Calculated properties

Within DFT (PBE), a sheet of GeBi2SeTe3 (remark: doubtful) is found to have an electron affinity χ of 5.08 eV.
Fe$_3$Se$_4$ (space group C2/m) was studied in DFT (PBEsol), where its average volume per atom equals 15.3 Å^3/atom. Experimentally, it has a volume of 17.70 Å³/atom (diffraction).
Cu6SnGe (space group Pmm2) was studied in DFT (PBE), where its a equals 4.284 Å, its unit cell dimension b equals 5.538 Å, its lattice constant c equals 4.670 Å, its density ρ equals 8.584 g/cc, its mean NN distance equals 2.630 Å and its shortest bond length from Ge to its first coordination sphere equals 2.632 Å.
Within r2SCAN+D3(BJ), PtHfS$_2$Se$_2$ (space group P3m1) (uniaxial [1-100] strain of +2%, laterally clamped) is found to have a hole effective mass (harmonic mean over directions) of 1.373 m_e, a strain energy E$_s$ of 4.031 meV atom⁻¹ and a σ (uniaxial, tension positive) of 2.960 GPa.
VW$_3$S$_4$Te$_4$ (space group Pm) was studied in r2SCAN+D3(BJ), where its density ρ equals 7.795 g/cc, its mean NN distance equals 2.502 Å, its a equals 6.083 Å, its unit cell dimension b equals 3.274 Å, its lattice constant c equals 13.28 Å and its lattice parameter β (conventional cell) equals 90.30 °.
Within DFT (PBEsol), ordered In$_{0.5}$Ga$_{0.25}$Al$_{0.25}$Sb (space group P3m1) ((0001)-plane biaxial strain: +1.2%) is found to have an average volume per atom of 32.3 Å^3/atom.
ZrHfLaKO$_6$ (space group F-43m) was studied in DFT (PBE) (remark: doubtful: it includes the strain energy of another functional's geometry), where its formation energy from the elements equals -3.15 eV/atom.
VTiO$_4$ (space group I-4m2) was studied in MACE-MPA-0 (machine-learned potential) (remark: without LO-TO splitting), where its highest-frequency Γ mode without LO–TO splitting equals 463 cm^-1.
Within PET-MAD-S 1.6 (machine-learned potential), a freestanding sheet of PtSnSe$_4$ (biaxially strained in plane by +1%) is found to have a strain energy E$_s$ of 2.231 meV atom⁻¹ and an average in-plane stress σ$_{2D}$ (+ tensile, − compressive) of 0.846 N/m.
rutile GeO2 (space group P42/mnm) was studied in r2SCAN meta-GGA (remark: without LO-TO splitting), where its highest-frequency Γ mode without LO–TO splitting equals 853 cm^-1. In experiments on it, the highest zone-centre phonon is 873 cm⁻¹ (rutile-type, 300 K, micro-Raman spectroscopy).
Within DFT (PBEsol), Ti7C3N4 (space group I4mm) (at 3 GPa) is found to have a volume change of -1.024 %.
Within DFT (PBEsol), ordered In$_{0.5}$Ga$_{0.5}$O (space group R3m) is found to have a density ρ of 5.632 g/cc, a mean NN distance of 1.969 Å, an a of 3.173 Å, a lattice constant c of 21.96 Å and a mean In-site bond distance (CN = 3) of 2.305 Å.
AlIn$_4$BN$_6$ (space group P3m1) (12 GPa) was studied in DFT (PBEsol), where its calculated smallest direct gap equals 0.156 eV.
Within SevenNet-0 (machine-learned potential), Mg4Zn3O7 (space group R-3m) (+1.5% uniaxial strain along [1-100]) is found to have a strain energy E$_s$ of 1.315 meV atom⁻¹ and a σ (uniaxial, tension positive) of 2.818 GPa.
Within MACE-MPA-0 (machine-learned potential), Co$_6$TiGe$_6$ (space group P6/mmm) ((0001)-plane biaxial strain: -3%) is found to have an average volume per atom of 12.6 Å^3/atom.
Ti2Si3C5 (space group R3m) (-0.8% uniaxial strain along [1-100]) was studied in r2SCAN meta-GGA, where its average strain perpendicular to the loading direction equals 0.171 %.